zirconium silicate (ZrSiO₄) (I4₁/amd), neutral vacancy on the zirconium sublattice, 36-atom cell by PBEsol => mean outward NN displacement Δr around the defect 0.141 Å, largest displacement of a host atom 0.183 Å
wurtzite AlAs (P63mc), (10-10) surface, 3.5 Å film by GLLB-SC => calculated band-gap energy 4.21 eV; vs measured: bulk AlAs (F-43m): band gap 2.16 eV (approximate)
AlIn₂P₂As (Cm) by PET-MAD-S 1.6+D3(BJ) (machine-learned potential) => B_0 68 GPa
Fe₂CoPd (Pmma) by PET-OMat-S (machine-learned potential) => formation energy per atom -0.03 eV per atom
LiFeP (P4/nmm), chlorine substituting for phosphorus, 1 in 8 by PET-OMat-S (machine-learned potential) => substitution energy 1.59 eV
Ge₃Si₇ (Cm), gallium substituting for germanium (site 1 of 3), 1 in 9 by PBEsol => lattice parameter a 6.749 Å, lattice parameter b 3.894 Å, length of lattice vector c 16.09 Å, mean dopant–neighbour distance over the 4 closest atoms 2.409 Å, lattice volume change on a per-atom basis 0.151 %
(0001) Fe₃Co₂ surface (R-3m), 8.2 Å film by r2SCAN => WF 4.43 eV
(110) Fe₄Ni surface (I4/m), 4.4 Å film by r2SCAN => WF 3.98 eV
thorium tetrachloride (ThCl₄) (I4₁/amd), (110) surface plane, 14.9 Å film by r²SCAN+rVV10 (remark: doubtful: it includes the strain energy of another functional's geometry) => surface energy γ 0.43 J/m^2
PtCu, thin (11-20)-oriented layer, about 10 Å thick ({110} on the underlying cubic axes), with Ni for the outermost Cu by RPBE => WF 4.71 eV
ZrSnO₄ (Cmmm) by LDA => static dielectric constant κ 18.2
ZrTaN₂ (P-6m2), vanadium substituting for zirconium, 1 in 9 by PBEsol => lattice parameter a 3.023 Å, length of lattice vector c 5.505 Å, mean dopant–neighbour distance over the 6 closest atoms 2.204 Å, lattice volume change on a per-atom basis -1.434 %
RuIrO4 (Cmmm), P substituting for O (next to 2 Ir and 1 Ru), under -1.5% of biaxial strain in the (100) plane ({110} on the underlying tetragonal axes), 1 in 16 by LDA => density of states within about 0.4 eV of the Fermi energy 0.519 states/eV per atom
LiCaCu4 (Cmmm), under +0.5% of biaxial strain in the (100) plane ({11-20} on the underlying hexagonal axes) by r2SCAN => density of states within about 0.4 eV of the Fermi energy 0.370 states/eV per atom
LuAlGa₂O₆ (Cm) by PBE => density 6.240 g/cc, average nearest-neighbour interatomic distance 1.903 Å, lattice parameter a 12.60 Å, lattice parameter b 3.161 Å, length of lattice vector c 5.999 Å, angle β between the conventional lattice vectors a and c 103.0 °
HZO (HfZrO₄) (Pmmn), (100) surface plane, 7.1 Å film by PBEsol => surface energy γ 1.14 J/m^2
Ga3Al3As5Sb (P1), neutral Sb-on-Al antisite (site 2 of 3), 24-atom cell, from the pure elements by MACE-MPA-0 (machine-learned potential) => E_f 1.60 eV
Si₄Ge₃C (P-43m) by PET-OMat-S (machine-learned potential) => energy relative to the composition-weighted average of SiGe and SiC in their F-43m forms 251.9 meV atom⁻¹
(11-20) high-pressure rhombohedral KO₃Cl surface, 17.1 Å film by PBEsol => calculated smallest valence-to-conduction band gap at the same k-point 5.115 eV; vs measured: bulk KO3Cl (P21/m): band gap 8.0 eV (reflection and photoemission yield spectra)
Ge₆Si (C2/m), neutral vacancy on the germanium sublattice (site 6 of 6), 56-atom cell, Si-rich by PW91 (remark: doubtful: it includes the strain energy of another functional's geometry) => E_f 2.01 eV
In2GaSb3 (I-4m2), (100) surface, 4.5 Å film by LDA => electron affinity (EA) 4.04 eV
zinc-blende BP (F-43m) by PBE+D4 => calculated band-gap energy 1.33 eV; vs measured: band gap 2.0 eV (300 K)
Nb2CN (P3m1), (11-20) surface, 9.9 Å film by vdW-DF-C09 => WF 3.78 eV
Ti₂SiGe (C2/m) by LDA => volume 14.5 Å³/atom